Simulation summary

[PBE+D3(BJ)] WReSe4 in P-6m2, no. 187: unit-cell parameter a = 3.275 angstrom, lattice constant c = 12.68 angstrom, density = 9.672 g/cm3, ⟨dNN⟩ = 2.530 angstrom, min. Re–1NN distance = 2.524 angstrom, largest Re–ligand distance in the first coordination shell = 2.524 angstrom
[SevenNet-0 (machine-learned potential)] corundum V2O3 in R-3c, +0.75% biaxial strain in the (0001) plane (remark: doubtful: it relaxed to a cell whose proportions differ from the given one's by over 8%): ΔE vs. the undeformed cell = 0.813 meV per atom, mean in-plane stress σ∥ (positive = tensile) = 1.618 GPa
[revPBE+D3(BJ)] zinc tin nitride (ZnSnN2) in P3m1, no. 156: single-crystal elastic constant C44 = 39.29 GPa, νH = 0.327, polycrystalline longitudinal sound velocity = 5.499 km/s, transverse acoustic velocity vT in polycrystalline form = 2.789 km/s, Debye temperature (elastic) = 387.6 K
[rigid-ion Morse (force field)] MgCoO2 in Pmc21, no. 26, -0.75% isotropic strain within the (001) plane: ΔE vs. the undeformed cell = 0.564 meV per atom, mean in-plane stress σ∥ (positive = tensile) = -1.009 GPa
[rev-vdW-DF2] W2Mo2SeTe7 in Pm (remark: doubtful): average electron effective mass = 0.51 mₑ
[HSE06@PBE] HfZrSi2O8 in Amm2, no. 38: theoretical E_gap = 4.57 eV
[DFT-PBE] AgCuNiSn in F-43m, +1% biaxial strain in the (001) plane: average volume per atom = 15.4 A^3/atom
[DFT-PBEsol] zinc-blende beryllium selenide in F-43m, no. 216, uniaxial strain ε = -3.6% along [111] (remark: without LO-TO splitting): highest Γ-point phonon frequency = 543 cm-1; vs experiment: BeSe (F-43m): highest zone-centre phonon = 501 cm⁻¹ (film, Raman scattering)
[DFT-PBE] L12 Fe3Ga: density = 8.062 g/cm3, ⟨dNN⟩ = 2.585 angstrom, unit-cell parameter a = 3.656 angstrom, mean distance d_avg of the 12 nearest atoms from the Ga site = 2.585 angstrom; vs experiment: a = 3.679 Å (diffraction)
[DFT (LDA)] Cu4SnSb10 in R3m, no. 160: average volume per atom = 30.4 A^3/atom
[PET-MAD-S 1.6 (machine-learned potential)] AgPS2 in R-3, no. 148: average volume per atom = 21.5 A^3/atom
[DFT-PBE] In4Ga3P2As5 in R3m, no. 160, +2.4% isotropic strain within the (0001) plane: unit-cell parameter a = 4.296 angstrom, lattice constant c = 71.44 angstrom, density = 4.822 g/cm3, ⟨dNN⟩ = 2.555 angstrom, min. Ga–1NN distance = 2.484 angstrom, largest Ga–ligand distance in the first coordination shell = 2.591 angstrom
[DFT (LDA)] Li2TaNbO6 in R3, no. 146, +2.25% isotropic strain within the (11-20) plane: average electron effective mass = 0.95 mₑ
[DFT (LDA)] WSTe in P-6m2, at 6 GPa: average volume per atom = 18.8 A^3/atom
[RPBE] Sr2Ti2Sb2OF2 in I4/mmm, no. 139, +1% isotropic strain within the (001) plane: average volume per atom = 21.1 A^3/atom
[r2SCAN+D3(BJ)] MgSnO2 in Pmm2, Pmm2 order with 75% unlike pairs: density = 4.391 g/cm3, ⟨dNN⟩ = 2.033 angstrom, unit-cell parameter a = 5.451 angstrom, cell parameter along the b axis = 5.456 angstrom, lattice constant c = 8.901 angstrom
[optB88-vdW] WC-type niobium(III) nitride (remark: without LO-TO splitting): highest Γ-point phonon frequency = 509 cm-1
[DFT-r2SCAN] PtAgCuAl in Pmmm, no. 47, uniaxial strain ε = +0.8% along [010]: unit-cell parameter a = 3.526 angstrom, cell parameter along the b axis = 3.930 angstrom, lattice constant c = 4.159 angstrom, density = 11.34 g/cm3, ⟨dNN⟩ = 2.640 angstrom, min. Pt–1NN distance = 2.640 angstrom
[DFT (LDA)] CaF2-type cobalt disilicide, -1.6% isotropic strain within the (110) plane: DOS near EF (about ±0.2 eV) = 0.328 states/eV per atom, average electron speed at the Fermi level = 7.635 10⁵ m/s, ΔE vs. the undeformed cell = 7.426 meV per atom, mean in-plane stress σ∥ (positive = tensile) = -6.135 GPa
[GW (G0W0@PBE)] aluminium nitride (AlN) in F-43m, no. 216: theoretical direct band gap = 5.575 eV; vs experiment: AlN (F-43m): smallest direct gap = 5.93 eV (film, spectroscopic ellipsometry)
[RPBE] Ti3Nb3Al2C4 in P-3m1, no. 164, +3% isotropic strain within the (10-10) plane: DOS near EF (about ±0.4 eV) = 0.339 states/eV per atom
[DFT-PBE] niobium hemicarbide (Nb2C) in P-3m1, no. 164, uniaxial strain ε = -1.5% along [11-20]: strain averaged over the two transverse directions = 0.428 %
[SevenNet-0 (machine-learned potential)] CdZn11 in Pmm2, +0.5% biaxial strain in the (100) plane: average volume per atom = 15.9 A^3/atom
[PET-OMat-S (machine-learned potential)] SnGe in P2/c, no. 13: average volume per atom = 23.9 A^3/atom